compound & symmetry & system & theory & remark & result & lab value \\
\hline
silicon ditelluride (SiTe$_{2}$) & Pa$\bar{3}$, #205 & uniaxial strain ∥ [111]: +0.8% & PET-OMAD-S (machine-learned potential) & - & elastic strain energy 0.103 meV per atom; stress along the uniaxial loading direction (positive for tension) 0.159 GPa & - \\
SnGd$_{4}$PTe$_{2}$ & Imma, #74 & C2/m configuration, 62% heteroatomic pairs & r²SCAN & - & cell volume per atom 29.0 Å³/atom & - \\
SnCu$_{2}$O$_{2}$Te & Imm2, #44 & - & PBEsol & doubtful: it relaxed to a cell whose proportions differ from the given one's by over 8% & cell volume per atom 16.5 Å³/atom & - \\
ZrCuNaSe$_{3}$ & Cmcm, #63 & same cell size and shape as NaCuZrS$_{3}$ & HSE06 & - & calculated lowest direct bandgap 0.761 eV & ZrCuNaSe3 (Pnma): optical gap 1.0 eV (at an unstated temperature, by diffuse reflectance, on a powder) \\
LaLiO$_{2}$ & R$\bar{3}$m, #166 & - & PBEsol & - & formation enthalpy -2.72 eV atom⁻¹ & - \\
AuAgK$_{8}$Br$_{6}$ & Immm, #71 & - & HSE06 & - & formation enthalpy -1.44 eV atom⁻¹ & - \\
Al$_{2}$Pd & Fm$\bar{3}$m, #225 & - & PBEsol & - & electronic density of states near the Fermi level (within about 0.2 eV) 0.385 states/eV per atom; average electron speed at the Fermi level 10.59 10⁵ m/s & - \\
ZrNbVN3 & Imm2 & -0.8% biaxial strain in the (001) plane & PBEsol & - & magnetic moment 0.07 μB/atom & - \\
Pd$_{8}$Mn & I4/mmm, #139 & (110) biaxial strain, ε = -0.5% & PET-OMat-S (machine-learned potential) & - & cell volume per atom 15.1 Å³/atom & - \\
In$_{2}$Au$_{2}$Sb & P$\bar{3}$m1, #164 & - & PET-OMAD-S (machine-learned potential) & - & formation enthalpy -0.12 eV atom⁻¹ & - \\
Cs2PbCl4 & C2/m & - & PET-OMat-S (machine-learned potential) & without LO-TO splitting & maximum zone-center phonon frequency (no LO-TO splitting) 190 cm-1 & - \\
VLi$_{6}$RbO$_{6}$ & R$\bar{3}$m, #166 & - & PBE+U & - & highest spin magnetic moment among all atomic sites 0.000 μ_B & - \\
stannite HgCu$_{2}$GeS$_{4}$ & - & (110) biaxial strain, ε = -1% & MACE-MPA-0+D3(BJ) (machine-learned potential) & - & elastic strain energy 1.355 meV per atom; average of the two in-plane principal stresses (tension taken as positive) -1.108 GPa & - \\
Zn$_{6}$CuRuSr$_{2}$ & C2/m, #12 & - & PET-MAD-S 1.6 (machine-learned potential) & without LO-TO splitting & maximum zone-center phonon frequency (no LO-TO splitting) 284 cm-1 & - \\
layered perovskite strontium orthotitanate & - & under +4.5% shear between [110] and [001] & r²SCAN & doubtful & hole effective mass (harmonic mean over directions) 1.529 m_0 & - \\
PtRhMnTa & Pmmm, #47 & moments aligned in the same direction & r²SCAN & - & highest spin magnetic moment among all atomic sites 3.445 μ_B & - \\
Pd$_{2}$Ge & P6$_{3}$/mmc, #194 & - & PET-OMat-S (machine-learned potential) & - & cell volume per atom 15.3 Å³/atom & - \\
SrAgAs & Immm & - & PBEsol & - & formation enthalpy -0.67 eV atom⁻¹ & - \\
HgMg$_{2}$S$_{2}$Te & Cm, #8 & - & WC & doubtful & hole effective mass (harmonic mean over directions) 0.367 m_0 & - \\
CdTiO3 & Pnma & - & r²SCAN & - & ρ 6.255 g/cm³; mean nearest-neighbor separation 2.028 angstrom; a 5.438 angstrom; cell length b 7.641 angstrom; c-axis length 5.322 angstrom; ⟨d⟩ from the Cd site to its 4 NNs 2.308 angstrom & density 6.5 g/cm³ (orthorhombic, 298 K), a = 5.422, b = 7.619, c = 5.307 Å (300 K, high-resolution neutron powder diffraction, on the paper's own axes) \\
Tl$_{3}$SeO$_{4}$F & I4/mcm, #140 & uniaxial strain ∥ [001]: -1.2% & r²SCAN & - & m$_{e}$* 0.76 m_0 & - \\
SrAg2GeS2Se2 & P1 & P1 order with 56% unlike pairs & r²SCAN & - & hole effective mass (harmonic mean over directions) 0.393 m_0; ΔE vs. C2 order -0.028 meV per atom & - \\
Hg2CuTi-type CoMn$_{2}$Ge & - & -2.25% (001) biaxial strain, out-of-plane dimension fixed & r²SCAN & doubtful: the run may have ended in a false, metastable or unconverged electronic or spin state & magnetic moment 2.15 μB/atom & unstrained CoMn2Ge (F-43m): saturation moment per atom 0.7475 μB (polycrystal, 5 K, SQUID) \\
C$_{4}$H$_{6}$O$_{2}$ & Fdd2, #43 & - & rVV10 & - & cell volume per atom 9.0 Å³/atom & - \\